DFT results

1. CrMn₂S₃ (space group C2/m): GGA-PBEsol formation energy -0.61 eV/atom
2. Mn₂P₂O₇ (space group P2₁/c): RPBE (remark: not the ground state) hole mass (harmonic mean over directions) 1.616 m_e, largest spin moment on one atom 4.573 μB
3. CuPt-ordered InP₀.₅As₀.₅, +1.5% biaxial strain in the (0001) plane: GFN1-xTB (tight binding) volume 27.7 Å³/atom
4. 4H-SiC, +3% biaxial strain in the (0001) plane: GGA-PBE lowest optical phonon at the zone centre (negative if imaginary) 190.2 cm⁻¹, mean electronic relative permittivity 7.293 [observed: unstrained SiC (4H, P63mc): electronic permittivity 6.56 (in the basal plane)]
5. FeCo₅Pt₆ (space group Cmmm), +1.5% biaxial strain in the (001) plane: MACE-MPA-0 (machine-learned potential) energy relative to the unstrained cell 7.966 meV/atom, mean in-plane stress, positive in tension 6.160 GPa
6. BeReN₂ (space group P6₃/mmc): r²SCAN density of states within about 0.2 eV of the Fermi level 0.518 states/eV per atom
7. TaSnPt₂S₈ (space group P2/m), on the lattice of TaSnPt2Se8: rev-vdW-DF2 calculated band gap 0.00 eV
8. B4N3P (space group R-3m), +1.5% shear strain between [1-100] and [11-20]: PBE+D3(BJ) energy relative to the unstrained cell 1.485 meV/atom, shear stress 2.770 GPa
9. PbSnF₂Cl₂ (space group P4mm): GGA-PBE electron effective mass 0.45 m_e
10. CSi3 (space group R3m): GGA-PBEsol density of states within about 0.2 eV of the Fermi level 0.215 states/eV per atom, mean Fermi velocity 7.587 10⁵ m/s
11. ordered Zr₀.₅Ti₀.₅H (space group Pmm2): GGA-PBEsol calculated band gap 0.00 eV
12. stishovite (SiO2) (space group P42/mnm): r²SCAN+D3(BJ) calculated smallest direct gap 5.957 eV [observed: optical gap 8.75 eV (single crystal, 290 K, optical absorption threshold)]
13. Ni3AgCu2Bi2 (space group Pmm2), -2.4% uniaxial strain along [010], other dimensions held: DFT-LDA calculated band gap 0.00 eV
14. MgCd2ZnSe4 (space group I-4): HSE06@PBE calculated band gap 1.94 eV
15. wurtzite ZnS, -0.5% biaxial strain in the (0001) plane: SCAN energy relative to the unstrained cell 0.736 meV/atom, mean in-plane stress, positive in tension -0.855 GPa
16. BeFeNi₂ (space group P4/mmm): LAK calculated band gap 0.00 eV
17. WTaCSi (space group R3m): PET-OMAD-S (machine-learned potential) lowest optical phonon at the zone centre (negative if imaginary) 105.2 cm⁻¹
18. ordered Ge₀.₂₅Si₀.₇₅O₂ (space group P3m1): DFT-LDA electron effective mass 0.59 m_e
19. rutile VO₂ (space group P4₂/mnm): GGA-PBE (remark: doubtful) largest spin moment on one atom 0.838 μB
20. LiNbO3 (space group C2/m), -0.8% uniaxial strain along [010]: PET-OMat-S (machine-learned potential) volume 12.9 Å³/atom [observed: unstrained LiNbO3 (R3c): volume 10.55 Å³/atom (diffraction)]
21. In₂GaP₃ (space group Imm2), +1.6% uniaxial strain along [010]: PET-OMAD-S (machine-learned potential) lowest optical phonon at the zone centre (negative if imaginary) 65.76 cm⁻¹
22. NbW2VSi5 (space group Cm): rev-vdW-DF2 density of states within about 0.2 eV of the Fermi level 0.324 states/eV per atom
23. ordered Ga₀.₈Al₀.₂As (space group R3m): GGA-PBE lattice constant a 4.065 Å, lattice constant c 49.75 Å, density 4.762 g/cm³, mean distance to the nearest neighbour 2.487 Å
24. Ga₄PAsSb₂ (space group Pm), -1.2% uniaxial strain along [100]: SevenNet-l3i5 (machine-learned potential) energy relative to the unstrained cell 0.591 meV/atom, uniaxial stress, positive in tension -0.610 GPa